First-principles data

AuSbTe [#7] was studied in DFT-HSE06, where its theoretical minimum direct band gap equals 0.92 eV. Within DFT-r2SCAN, YHf2H6 [#139] is found to have a net magnetization of 0.0 μB/atom. Within DFT-r2SCAN, CsNb9Se18 [#12] is found to have a formation enthalpy of -1.0 eV atom⁻¹. Pd3InH [Pm-3m] was studied in DFT-r2SCAN, where its intraband plasma energy at the r2SCAN level equals 3.19 eV, its line resistivity at 8 nm linewidth and 300 K (square cross-section, r2SCAN) equals 61.9 μΩ·cm, its ρ_ph(77 K) from Ziman's resistivity formula equals 2.10 μΩ·cm, its r2SCAN relative temperature coefficient of the electron-phonon resistivity, d(ln ρ)/dT, at 300 K equals 0.42 % per K, its τ_Drude (300 K, r2SCAN) equals 33.6 fs and its resistivity anisotropy ρ_max/ρ_min (r2SCAN) equals 1. HfTiPt6 [#123] was studied in DFT-PBEsol, where its mean linear thermal expansion coefficient at 300 K (full QHA, PBEsol) equals 8.8 ×10⁻⁶ K⁻¹, its fraction of the positive thermal expansion canceled by negative-Grüneisen modes at 300 K (PBEsol) equals 0.0 % and its PBEsol-calculated average linear TEC mismatch with a 8 × 10⁻⁶ K⁻¹ target in the range 300–1000 K equals 0.6 ×10⁻⁶ K⁻¹. Within r2SCAN with independent particles and HSE06's gap, at long wavelengths, Na2BaTi2N4 [#142] is found to have a long-wavelength birefringence in the independent-particle approximation of 0.087 and a long-wavelength refractive index (IPA) of 2.36. Li2Ge2Te3 [#8] was studied in DFT-r2SCAN, where its density ρ equals 4.90 g/cm^3, its E_hull (compound itself excluded from the hull) equals 95 meV per atom and its crystal binding energy relative to isolated atoms equals 2.99 eV atom⁻¹. Within r2SCAN+rVV10, RbHgBr3 [#62] is found to have a net magnetization of 0.0 μB/atom. Within vdW-DF-cx, As2TeSe2 [#166] is found to have a V/N of 24 Å3/atom. Within QSGW, AgScS2 [#160] is found to have a theoretical band gap of 2.8 eV. Experimentally, WO3 (P21/c) has a volume of 13.24 Å³/atom (diffraction). Within DFT (LDA), WO3 [R3c] is found to have a V/N of 13 Å3/atom. Within r2SCAN+rVV10, CsTiI3 [#140] is found to have a net magnetization of 0.0 μB/atom. Within r2SCAN+rVV10, LaPaN2Se [P3m1] is found to have a theoretical band gap of 1.9 eV. KIr2As2 [#139] was studied in DFT-r2SCAN, where its V/N equals 22 Å3/atom. Pt2InAs [#187] was studied in phonons alone in PBEsol, at 300 K, where its electron mean free path at 300 K equals 6.6 nm. Within DFT-r2SCAN, KBa2Au3 [#164] is found to have a bandwidth of hyperbolic dispersion of 0.00 eV, a metric chroma (C*) of 33, a CIELAB L* of 52, a colour coordinate a* of 33, a b* of 1 and a lowest plasma energy E_p over electric-field directions of 3.74 eV. Ti2ReB2 [P4/mbm] was studied in DFT-PBEsol, where its room-temperature resistivity equals 10 μΩ·cm. PbPd(CO3)2 [#2] was studied in DFT-HSE06, where its theoretical minimum direct band gap equals 3.78 eV. Cs3CaF5 [#71] was studied in DFT-r2SCAN (remark: without LO-TO splitting), where its highest optical phonon frequency at Γ equals 422 cm⁻¹. Within DFT-r2SCAN, CaMg4Hg [#63] is found to have a bandwidth of hyperbolic dispersion of 0.00 eV, a metric chroma (C*) of 2, a CIELAB L* of 89, a colour coordinate a* of 1, a b* of -2 and a lowest plasma energy E_p over electric-field directions of 4.31 eV. Within DFT (LDA), NbMoIr5Pt [#38] is found to have a density ρ of 19.53 g/cm^3 and a DOS(E_F) of 0.57 per eV per atom. Al2WO6 [#149] was studied in an independent-particle absorption spectrum (r2SCAN+rVV10, shifted to G0W0's gap), where its V_d equals 26.4, its difference in optical absorption threshold between polarizations equals 0.19 eV, its theoretical maximum solar cell efficiency for a film 500 nm thick equals 0.0 %, its α at λ = 230 nm equals 64.48 per μm, its Δn(230 nm) equals 0.403 and its refractive index n (λ = 230 nm) equals 2.84. Within r2SCAN, of the electrons alone, at long wavelengths, Ba2YTaO6 [Fm-3m] is found to have an optical refractive index of 2.060 and a refractive index anisotropy (Δn) of 0.000. SnSb2Se5 [#12] was studied in HSE06+D3, where its formation enthalpy equals -0.3 eV atom⁻¹.